Simulation summary

With GAM, we obtain for CsNa2OCl (P4/mbm) a calculated bandgap of 0.87 eV.

Calculations on LiNaFr<sub>2</sub>Te<sub>2</sub> (P-4m2) with HSE06 hybrid DFT yield a calculated bandgap of 2.51 eV.

Calculations on BaNbP2O8 (P-3m1) (+3.38% shear strain between [0001] and [1-100]) with rSCAN (remark: doubtful: a missing or small moment may come from starting with too little spin, or none) yield a calculated bandgap of 0.00 eV.

Calculations on C<sub>8</sub>H<sub>20</sub>Cl<sub>4</sub>Se<sub>2</sub>Sn (P2<sub>1</sub>/c) (at 0.5 gigapascals) with HSE06+D3(BJ) yield a calculated bandgap of 3.70 eV.

Calculations on ScPS<sub>2</sub> (C2/c) with HSE06 hybrid DFT yield a calculated bandgap of 0.00 eV.

With HSE06 hybrid DFT, we obtain for AuPd<sub>8</sub>Ge<sub>2</sub> (C2/m) a calculated bandgap of 0.00 eV.

Calculations on W<sub>2</sub>Nb<sub>2</sub>CN<sub>2</sub> (C2) (Imm2-type ordering) with HSEsol yield a calculated bandgap of 0.00 eV.

With DFT (PBEsol), we obtain for Cu4O3 (I41/amd) (-2.4% biaxial strain in the (110) plane, other dimensions held) a calculated bandgap of 0.00 eV. In the lab, Cu4O3 (I41/amd) shows a band gap of 1.5 eV (film, optical absorption).

Calculations on diarsenic trisulfide (As<sub>2</sub>S<sub>3</sub>) (P-1) with PBEsol+D3 yield a calculated bandgap of 1.80 eV. In experiments on As2S3 (monoclinic, P21/c), the band gap is 2.5 eV.

Calculations on cubic caesium silver indium chloride with HSE06 hybrid DFT yield a calculated bandgap of 2.26 eV.

Calculations on ZrNiPdSi2 (I-4m2) with HSE06 hybrid DFT yield a calculated bandgap of 0.00 eV.

Calculations on CdPb4Te5 (I4/mmm) with HSEsol yield a calculated bandgap of 0.60 eV.

With DFT (PBEsol), we obtain for Be<sub>2</sub>Cd<sub>3</sub>STe<sub>4</sub> (Cm) (applied [010]–[100] shear of +1.5%) a calculated bandgap of 1.16 eV.

With DFT-LDA, we obtain for zirconium trisulphide (ZrS<sub>3</sub>) (Cmcm) (under uniaxial strain of +1% in the [001] direction) a calculated bandgap of 0.90 eV. As measured, unstrained ZrS3 (monoclinic, P21/m) has an optical gap of 2.17 eV (single crystal, optical transmission).

Calculations on Ni<sub>5</sub>Co<sub>3</sub>Si<sub>4</sub> (P3m1) with BEEF-vdW yield a calculated bandgap of 0.00 eV.

Calculations on dicobalt boride (Co<sub>2</sub>B) (I4/mcm) (under uniaxial strain of -0.5% in the [110] direction) with SOGGA11 yield a calculated bandgap of 0.00 eV. In experiments on unstrained Co2B (I4/mcm), the band gap is 0 eV (a metal, no gap).

Calculations on Fe<sub>4</sub>Pd (C2/m) with r2SCAN meta-GGA yield a calculated bandgap of 0.00 eV.

With r2SCAN+D3(BJ), we obtain for C12H10CuN12 (P-1) (remark: doubtful: the cells may be in different spin or electronic states, so their differences needn't come from the stated change) a calculated bandgap of 1.86 eV.

With DFT (PBEsol), we obtain for Ti<sub>2</sub>ZrNbO<sub>8</sub> (P422) a calculated bandgap of 0.00 eV.

With HSE06 hybrid DFT, we obtain for Be<sub>3</sub>MgGe<sub>4</sub>P<sub>8</sub> (C2) (ε<sub>biax</sub> = -0.75% in the (001) plane) a calculated bandgap of 1.71 eV.

With TPSSh, we obtain for Mo2O2ICl7 (P1) (+0.75% biaxial strain in the (100) plane) a calculated bandgap of 1.21 eV.

With r2SCAN+D3(BJ), we obtain for C<sub>8</sub>H<sub>6</sub>N<sub>2</sub>O<sub>2</sub>Te<sub>4</sub> (P-1) (ε<sub>biax</sub> = +3% in the (010) plane) (remark: doubtful: the gap is so narrow that the bands may be crossed or inverted) a calculated bandgap of 0.07 eV.

With HSE06 hybrid DFT, we obtain for PbCO3 (Pmmn) a calculated bandgap of 4.86 eV. Measurements on PbCO3 (Pnma) find a band gap of 4.4 eV.

Calculations on In6S4Se2Te3 (Cm) (on the lattice of Sb6S4Se2Te3) with HSE06+D3(BJ) yield a calculated bandgap of 0.62 eV.

With DFT-LDA, we obtain for GaInAsSb (P3m1) (in the unit cell of InGaPSb) a calculated bandgap of 0.00 eV.

With mBJ, we obtain for Ac<sub>2</sub>SeH<sub>4</sub> (R-3m) a calculated bandgap of 3.83 eV.

Calculations on Mg<sub>3</sub>Pt<sub>2</sub> (P-3m1) with r2SCAN+SOC yield a calculated bandgap of 0.00 eV.

With r2SCAN+D3(BJ), we obtain for VSb<sub>2</sub>S<sub>6</sub> (R3) a calculated bandgap of 0.00 eV.

With HSE06 hybrid DFT, we obtain for AlGa<sub>4</sub>BP<sub>4</sub>Sb<sub>2</sub> (Cm) (in the unit cell of Ga<sub>4</sub>AlBAs<sub>4</sub>Sb<sub>2</sub>) a calculated bandgap of 1.19 eV.

Calculations on ZrK<sub>2</sub>Br<sub>5</sub>Cl (I4mm) (in the unit cell of Rb<sub>2</sub>ZrBr<sub>5</sub>Cl) with r2SCAN meta-GGA yield a calculated bandgap of 3.08 eV.

With r2SCANh, we obtain for SnAg<sub>2</sub>SiTe<sub>4</sub> (P1) (under uniaxial strain of +4.5% in the [010] direction) a calculated bandgap of 0.72 eV.

With r2SCAN0, we obtain for CI<sub>3</sub>F (Pnma) a calculated bandgap of 3.71 eV.